Computed values

Calculations on a Ni dopant on a Pd site (12-fold site) in AlPd5Y (space group P4/mmm) (1/20 substitution) with PBEsol yield a substitution energy of 1.07 eV. Calculations on VW8Mo4 (space group R-3m) with PET-OMat-S (machine-learned potential) yield an elastic constant C44 of 134.0 GPa, a Poisson's ratio (Hill average) of 0.302, a longitudinal speed of sound in a polycrystal of 5.359 km/s, a transverse speed of sound in a polycrystal of 2.855 km/s and an elastic Debye temperature of 378.2 K. With vdW-DF-cx, we obtain for Re substituting for Nb in fergusonite LaNbO4 (space group C2/c) (1 in 4) a net spin moment of the cell of 2 μB and a largest spin moment on one atom of 1.256 μB. With PBEsol, we obtain for CrMo2W (space group F-43m) a lowest optical phonon at the zone centre (negative if imaginary) of 184.9 cm⁻¹. With r2SCAN, we obtain for the (100) surface of LaPt2Ge (space group Pnma) (7.6 Å film) a mean distance to the nearest neighbour of 2.593 Å, a distance between the film's outermost nuclei of 6.276 Å and a shortest distance between two atoms of 2.460 Å. With r²SCAN+D3(BJ), we obtain for Sb2SeSnTe4 (space group P1) an energy of mixing from Sb2SnSe5 and Sb2SnTe5 in the P1 structure of -11.02 meV/atom. Calculations on Ta substituting for Ti in beta-Ti3Au (space group Pm-3n) (1 in 24) with HISS yield a density of states within about 0.4 eV of the Fermi level of 0.575 states/eV per atom. With LDA, we obtain for AgBiP2Se6 (space group R-3) an electron effective mass of 0.20 electron masses. With HSE12s, we obtain for a neutral missing Ru atom in BaIn3Ru (space group Pm-3m) (40-site supercell) a density of states within about 0.4 eV of the Fermi level of 0.425 states/eV per atom. With HSE06, we obtain for the (001) surface of LaIrIn2 (space group Cmcm) (4.1 Å film) a calculated band gap of 0.00 eV. Calculations on the (010) face of CaGa2Ge2Sr2 (space group Immm) (film thickness 6.9 Å) with r²SCAN-L (remark: doubtful) yield a density of states within about 0.2 eV of the Fermi level of 0.600 states/eV per atom. Calculations on the (001) face of Pd8Pt2Sn (space group C2/m) (film thickness 11.9 Å) with PBEsol yield a work function of 5.04 eV. Calculations on a neutral O vacancy (next to 3 Li and 3 Ta) in Li3TaO4 (space group I-43m) (32-atom cell) with DD-r²SCANH (remark: doubtful) yield a calculated widest gap near the Fermi level of 3.714 eV. Measurements on undoped Li3TaO4 (alloy, Fm-3m) find a band gap of 4.65 eV. Calculations on a neutral missing Ir atom (site 3 of 3) in Ir3Sc2Sn2 (space group R3m) (28-site supercell) with SOGGA yield a density of states within about 0.4 eV of the Fermi level of 0.451 states/eV per atom. With HSE06, we obtain for the (101) surface of MoCr8 (space group I4/mmm) (10.8 Å film) a work function of 3.99 eV. With HSE06, we obtain for a neutral La vacancy (3-fold site) in La8As5P (space group I-4) (28-atom cell) a density of states within about 0.4 eV of the Fermi level of 0.663 states/eV per atom. With PET-OMat-S (machine-learned potential), we obtain for a Co dopant on an Ir site in BIr (space group Cmcm) (1/16 substitution) a substitution energy of 0.55 eV. Calculations on a neutral missing Al atom (10-fold site) in Al5Pd (space group I4/mcm) (48-atom supercell, Al-rich conditions) with PBEsol yield a formation energy of 0.78 eV. With DD-r²SCANH, we obtain for a neutral missing Mg atom (next to 3 S and 1 Se) in Mg2S4SeZn3 (space group Cm) (30-site supercell) (remark: doubtful) a net spin moment of the cell of 2 μB. Calculations on a Li dopant on a Zn site in ordered Mg0.5Zn0.5O (space group I-42d) (doped with 25% lithium and biaxially strained by +0.75% in the (001) plane) with PBEsol yield a calculated widest gap near the Fermi level of 2.421 eV and a calculated gap between filled and empty levels of 0.000 eV. In experiments on Mg0.5Zn0.5O (alloy), the band gap is 4.5 eV (film). With HSE06, we obtain for a neutral missing W atom in Mo6NbW (space group P4/mmm) (32-atom supercell, elemental reference states) (remark: doubtful: it includes the strain energy of another functional's geometry) a formation energy of 4.41 eV. With PBEsol+U, we obtain for KNdS2 (space group R-3m) a magnetic moment of 0.75 μB per atom. With r2SCAN, we obtain for BiLiSn3Te5 (space group R3m) a volume of 31.8 Å³ per atom. With vdW-DF-C09, we obtain for MnP-type SV a density of states within about 0.4 eV of the Fermi level of 0.877 states/eV per atom. Calculations on a Zn dopant on an Al site in AlNSc2 (space group P63/mmc) (1/8 substitution) with HSE06 yield a substitution energy of 0.58 eV. Calculations on a Pd dopant on a Ge site in D019 Fe3Ge (1/6 substitution) with LAK yield a density of states within about 0.4 eV of the Fermi level of 0.616 states/eV per atom, a spin polarisation near the Fermi level of -48.26 %, a net spin moment of the cell of 48.92 μB and a largest spin moment on one atom of 2.856 μB. Calculations on the (001) face of Ga6HfTi5 (space group Immm) (film thickness 11.9 Å) with r2SCAN yield a work function of 4.06 eV. With r2SCAN, we obtain for a vanadium dopant on an Ag site in 3R-AgGaO2 (1/7 substitution) a net spin moment of the cell of 2.074 μB. Calculations on a Mo dopant on a Hf site (next to 6 C) in CHfNZr (space group P3m1) (1/8 substitution) with PBEsol yield a substitution energy of 1.40 eV. With TM, we obtain for ZnTiO3 (space group P-1) (remark: doubtful: it includes the strain energy of another functional's geometry) a formation energy of -2.29 eV per atom. As measured, ZnTiO3 (R-3) has a formation enthalpy of -309.1 kcal/mol (298 K). Calculations on the (001) surface of ReAl12 (space group Im-3) (3.7 Å film) with LDA yield a density of states within about 0.2 eV of the Fermi level of 0.575 states/eV per atom. Calculations on Br substituting for N in Ti2InN (space group P63/mmc) (1 in 8) with SG4 yield a density of states within about 0.4 eV of the Fermi level of 0.586 states/eV per atom.